First-principles data

compound & space group & case & method & result & observed \\
\hline
cubic zinc telluride & - & biaxial ε$_{∥}$ = +0.8%, (001) plane & PBEsol & computed minimum direct band gap 1.191 eV & unstrained ZnTe (F-43m): band gap = 2.26 eV \\
cubic LaYSn$_{6}$ & Fm-3m & - & PET-OMAD-S (machine-learned potential) & mean atomic volume 26 Å3/atom & - \\